Computed values

* Ba$_{3}$PdO$_{4}$ [Immm]: r2SCAN+rVV10 bulk modulus K 90 GPa
* Hf4ZrAl3C7 [P3m1]: DFT (r2SCAN) bulk modulus K 216 GPa
* ScO [P63/mmc]: DFT-PBEsol bulk modulus K 189 GPa
* Al3BS6 [P21]: DFT (r2SCAN) bulk modulus K 35 GPa
* Li$_{15}$Mg$_{9}$Pd$_{11}$AgSn$_{12}$ [P3m1]: r2SCAN+rVV10 bulk modulus K 80 GPa
* VW$_{3}$ [Fm$\bar{3}$m]: DFT (r2SCAN) bulk modulus K 292 GPa
* Cs2AgSbTe4 [Fddd]: DFT (r2SCAN) bulk modulus K 9 GPa
* Dy$_{3}$PbB [Pm$\bar{3}$m]: DFT-PBEsol bulk modulus K 67 GPa
* Tl4Zr3Se8 [R-3m]: r2SCAN+rVV10 bulk modulus K 46 GPa
* HgTe [F-43m]: r2SCAN+rVV10 bulk modulus K 43 GPa [experiment: bulk modulus = 47.59 GPa]
* AgAlP$_{2}$S$_{6}$ [P$\bar{3}$1c]: r2SCAN+rVV10 bulk modulus K 35 GPa
* Mg$_{3}$AsP [P3m1]: r2SCAN+rVV10 bulk modulus K 63 GPa
* SrBiTiNbO$_{6}$ [F$\bar{4}$3m]: DFT (r2SCAN) bulk modulus K 186 GPa
* BeGa2O4 [I-42d]: DFT-PBEsol bulk modulus K 129 GPa
* BaSr$_{3}$Mn$_{4}$O$_{12}$ [P$\bar{3}$m1]: r2SCAN+U bulk modulus K 139 GPa
* C$_{16}$H$_{20}$B$_{2}$N$_{2}$ [P$\bar{1}$]: r2SCAN+D4 bulk modulus K 10 GPa
* magnesium sulfide [P4$_{2}$/mnm]: DFT (r2SCAN) bulk modulus K 55 GPa [experiment: MgS (Fm-3m): bulk modulus = 78.9 GPa (powder, high-pressure equation of state)]
* Na5Nd4Ge4O16F [I-4]: DFT (r2SCAN) bulk modulus K 92 GPa
* Lu$_{2}$ZrN$_{3}$ [I4/mmm]: DFT (r2SCAN) bulk modulus K 212 GPa
* Sc$_{2}$Si$_{4}$O$_{11}$ [C2]: DFT (r2SCAN) bulk modulus K 114 GPa
* Na$_{3}$B$_{4}$C$_{4}$ [P$\bar{6}$m2]: DFT (r2SCAN) bulk modulus K 130 GPa
* NaBa$_{4}$Ge$_{2}$ON$_{5}$ [P$\bar{1}$]: DFT (r2SCAN) bulk modulus K 68 GPa
* Ge$_{3}$P$_{7}$Se$_{3}$ [P2$_{1}$]: r2SCAN+rVV10 bulk modulus K 30 GPa
* K$_{2}$Be$_{2}$Si$_{3}$O$_{9}$ [P2$_{1}$/c]: DFT (r2SCAN) bulk modulus K 79 GPa
* Ti$_{2}$B$_{2}$C [R$\bar{3}$m]: DFT (r2SCAN) bulk modulus K 257 GPa
* Fe$_{4}$B$_{6}$O$_{13}$ [Cm]: r2SCAN+U bulk modulus K 68 GPa
* LiPdGa [P3m1]: DFT (r2SCAN) bulk modulus K 90 GPa
* GaSiO$_{3}$ [P$\bar{3}$1m]: DFT (r2SCAN) bulk modulus K 159 GPa
* NH4GaSiO4 [Pna21]: DFT (r2SCAN) bulk modulus K 47 GPa
* Ag5CuO8 [P-1]: r2SCAN+U bulk modulus K 85 GPa
* AgCuZnAlS$_{4}$ [I$\bar{4}$]: r2SCAN+rVV10 bulk modulus K 80 GPa
* WSb$_{2}$O$_{6}$ [Fmm2]: DFT (r2SCAN) bulk modulus K 55 GPa